Calculated properties

## ordered AlSe0.5S0.5 (P-6m2)
rev-vdW-DF2 results
enthalpy of formation: -0.86 eV atom⁻¹

## Zr2CrAg (P4/mmm), under biaxial strain of +1% in the (001) plane
r²SCAN results
average volume per atom: 18.6 A^3/atom

## Cs2PdSe2 (Immm)
r²SCAN results
cell length a: 3.862 angstrom
cell length b: 7.902 angstrom
cell parameter along the c axis: 10.74 angstrom
density ρ: 5.372 g/cm³
mean nearest-neighbour distance: 2.978 angstrom

## Sc4IrCoNi2 (R-3m)
GGA-PBEsol results
density of electronic states g(E) within roughly 0.2 eV on either side of the Fermi level: 0.616 states/eV per atom

## TaRuCoGa (F-43m)
PBEsol+DMFT results
calculated E_gap: 0.00 eV

## Co2In3MnS8 (R-3m)
r²SCAN results
enthalpy of formation: -0.68 eV atom⁻¹

## ZrNiSi (Pnma)
MACE-MPA-0 (machine-learned potential) results
enthalpy of formation: -0.91 eV atom⁻¹

## SrNb2O6 (P-31m), under biaxial strain of -2.4% in the (0001) plane
GGA-PBEsol results
average volume per atom: 13.9 A^3/atom
expt.: unstrained SrNb2O6 (P21/c): volume = 13.18 Å³/atom (diffraction)